Within PET-OMat-S (machine-learned potential), LiFeP [P4/nmm] is found to have a formation enthalpy of -0.7 eV per atom. LaTh2Ir3Cd3 [Amm2] was studied in PBEsol, where its formation enthalpy equals -0.5 eV per atom. As measured, GeO2 (P3121) has a formation enthalpy of -1.9 eV/atom (298 K, thermochemical tables). α-cristobalite GeO2 [P41212] was studied in r2SCAN, where its formation enthalpy equals -1.7 eV per atom. ScInAl2N4 [P2/m] was studied in r2SCAN (remark: doubtful: it includes the strain energy of another functional's geometry), where its formation enthalpy equals -1.1 eV per atom. Within LDA, HfTi3Si2Ge2 [Fmmm] (remark: doubtful: it includes the strain energy of another functional's geometry) is found to have a formation enthalpy of -0.5 eV per atom. Co2NiSi6 [I4/mmm] was studied in SevenNet-l3i5 (machine-learned potential), where its formation enthalpy equals -0.5 eV per atom. Li3NbTe4 [P-43m] was studied in TPSS, where its formation enthalpy equals -0.7 eV per atom. TaRuO4 [Pmmm] was studied in SevenNet-0 (machine-learned potential), where its formation enthalpy equals -1.9 eV per atom. Within vdW-DF-cx, ZrTa2C3 [Immm] (remark: doubtful: it includes the strain energy of another functional's geometry) is found to have a formation enthalpy of -0.9 eV per atom. ordered Na2Se2.5S0.5 [Cm] was studied in LDA, where its formation enthalpy equals -0.7 eV per atom. Hf3N4 [Fd-3m] was studied in PBE, where its formation enthalpy equals -1.6 eV per atom. A sheet of beta-PbO [Pbcm] (1 layer) was studied in rev-vdW-DF2 (remark: doubtful: it includes the strain energy of another functional's geometry), where its formation enthalpy equals -1.2 eV per atom.